First-principles data

Crystal, Space group, Case, Theory, Remark, Result, experiment
L12 Pd3Sn, -, biaxially strained by +1% in the (110) plane, PBEsol, without LO-TO splitting, top optical phonon 207 cm-1, -
CaSc2Au3, "P4/mmm, tetragonal", -, HISS, -, density of states within about 0.2 eV of the Fermi level 0.486 states/eV per atom, -
ScPtNiZn, "F222, orthorhombic", -, HISS, -, computed band gap 0.00 eV, -
CdPbBr6, "R-3, rhombohedral", -, HSE06, -, computed band gap 1.16 eV, -
RbRaF6, "Pm-3, cubic", -, HSE06, -, computed band gap 0.00 eV, -
Y2RhGe, "Amm2, orthorhombic", -, r²SCAN+rVV10, -, energy of formation -0.94 eV/atom, -
Pd6Ge2S, "P-62m, hexagonal", -, PBEsol, without LO-TO splitting, top optical phonon 236 cm-1, -
MgMnCo2, "P4/mmm, tetragonal", "-2.25% equibiaxial strain in (001), other strain components zero", HSE03, doubtful: it relaxed to a cell whose proportions differ from the given one's by over 8%, computed band gap 0.00 eV, -
RuAl2, "I4/mmm, tetragonal", -, PBEsol, -, computed band gap 0.00 eV, "RuAl2 (Fddd): band gap 0.3 eV (polycrystal, 95% dense, Arrhenius fit of resistivity above 500 K)"
LiZrRuSb, F-43m, -, PBEsol, without LO-TO splitting, top optical phonon 389 cm-1, -
ordered LiIn0.5Al0.5SeS, "C2, monoclinic", -, r²SCAN, -, density 3.420 g/cm³; mean distance to the nearest neighbour 2.374 Å; lattice constant a 8.173 Å; lattice constant b 10.96 Å; lattice constant c 5.728 Å; β of the conventional cell 134.4 °, -
ScMnFe4, "F-43m, cubic", -, LDA, -, net moment 1.65 μB/atom, -
LaYP2, "P4/mmm, tetragonal", -, PET-MAD-S 1.6 (machine-learned potential), -, bulk modulus 78 GPa, -
methane (CH4), "I-43m, cubic", under 0.5 GPa pressure, HSE06+D3, "doubtful: the pseudopotential, basis or grid may have caused an error", density 0.626 g/cm³, -
Li2GeN2, "I4/mmm, tetragonal", -, AM05, -, lowest optical phonon at the zone centre (negative if imaginary) 164.5 cm⁻¹, -
ZrRhAuZn, I-4m2, -, WC, -, mean Fermi velocity 1.824 10⁵ m/s, -